Calculated properties

rev-vdW-DF2 run on tungsten disulfide (WS2) (Pa-3) finished: transverse acoustic velocity vT in polycrystalline form = 2.710 km/s, θD from elastic constants = 351.2 K [observed: WS2 (2M (monoclinic, 1T' layers), C2/m): Debye temperature 206.7 K (powder, calorimetric, heat capacity)]
rMS-RPBEl run on SrAu4Bi4 (I4/m) (remark: doubtful: it includes the strain energy of another functional's geometry) finished: heat of formation = -0.3 eV/atom
DFT-r2SCAN run on MgCd2Hg2S5 (R3m) finished: cell parameter a = 4.147 Å, c = 50.64 Å, D_calc = 5.355 g/cm³, average nearest-neighbor distance ⟨dNN⟩ = 2.522 Å, distance from magnesium to the closest atom in its first coordination shell = 2.445 Å, distance from Mg to its farthest first-shell neighbor = 2.488 Å
DFT (LDA) run on NaAc2OsSe6 (Fm-3m) finished: heat of formation = -0.9 eV/atom